PBEsol predicts that Ti5Co2AlC5 (space group P4/mmm, No. 123) has a bulk modulus of 235 GPa.
r2SCAN predicts that Na2Mn2S3 (space group C2/c, No. 15) has a bulk modulus of 39 GPa.
r2SCAN predicts that LiAsN2 (space group I-42d, No. 122) has a bulk modulus of 113 GPa.
r2SCAN predicts that CsGeI3 (space group R3m, No. 160) has a bulk modulus of 10 GPa.
Experimentally, CdTe (F-43m) has a bulk modulus of 42.1 GPa. r2SCAN+rVV10 predicts that CdTe has a bulk modulus of 42 GPa.
In the lab, LaNbO4 (C2/c) shows a bulk modulus of 111 GPa (high-pressure study to 3.3 GPa). r2SCAN predicts that fergusonite LaNbO4 has a bulk modulus of 103 GPa.
r2SCAN+rVV10 predicts that MoAgAsS (space group R3m, No. 160) has a bulk modulus of 108 GPa.
r2SCAN gives Mn3Co4Ge (space group P4/mmm, No. 123) a bulk modulus of 207 GPa.
r2SCAN+U predicts that Ti2VO6 (space group Cc, No. 9) has a bulk modulus of 204 GPa.
r2SCAN+U predicts that Cu2ZnO4 (space group I41/amd, No. 141) has a bulk modulus of 99 GPa.
r2SCAN predicts that Zr7N8 (space group Cmcm, No. 63) has a bulk modulus of 243 GPa.
r2SCAN+rVV10 predicts that AuIn2Bi (space group P-3m1) has a bulk modulus of 53 GPa.
r2SCAN gives BN2 (space group Pa-3, No. 205) a bulk modulus of 324 GPa.
r2SCAN predicts that chondrodite (Mg5Si2O8F2) has a bulk modulus of 125 GPa.
r2SCAN+rVV10 predicts that Y4Zr4O5N4I6 (space group P-4m2) has a bulk modulus of 43 GPa.
r2SCAN predicts that LiMn2In (space group Fm-3m, No. 225) has a bulk modulus of 61 GPa.
PBEsol gives Mn3Zn3C (space group Pbcm) a bulk modulus of 149 GPa.
r2SCAN predicts that Th5Be3Si3 (space group Amm2, No. 38) has a bulk modulus of 91 GPa.
r2SCAN predicts that Mn3GaSiTe6 (space group P31c, No. 159) has a bulk modulus of 37 GPa.
r2SCAN predicts that Fe2(P2O7)Cl2 (space group C2) has a bulk modulus of 13 GPa.
r2SCAN predicts that Mg4Co5Ru3 (space group P-6m2) has a bulk modulus of 137 GPa.
r2SCAN+U gives perovskite ScVO3 a bulk modulus of 202 GPa.
r2SCAN+rVV10 gives AsSe2 (space group P21, No. 4) a bulk modulus of 21 GPa.
r2SCAN gives VRu8Si7 (space group Pm-3m) a bulk modulus of 279 GPa.
r2SCAN gives BiRh2O6 (space group Pnnm, No. 58) a bulk modulus of 177 GPa.
PBEsol predicts that FeRuSi (space group Pnma) has a bulk modulus of 272 GPa.
r2SCAN gives V2NiIn5 (space group P4/mbm, No. 127) a bulk modulus of 88 GPa.
r2SCAN+U predicts that inverse trirutile Cr2TeO6 has a bulk modulus of 222 GPa.
r2SCAN gives Ta6Ni7Sn7 (space group R3, No. 146) a bulk modulus of 151 GPa.
r2SCAN gives Na4Cu5O10 (space group C2/m) a bulk modulus of 52 GPa.
Experimentally, SiO2 (P42/mnm) has a bulk modulus of 316 GPa (stishovite, adiabatic). r2SCAN predicts that stishovite (SiO2) (space group P42/mnm) has a bulk modulus of 310 GPa.
r2SCAN gives NaMn4N4 (space group I4/m, No. 87) a bulk modulus of 107 GPa.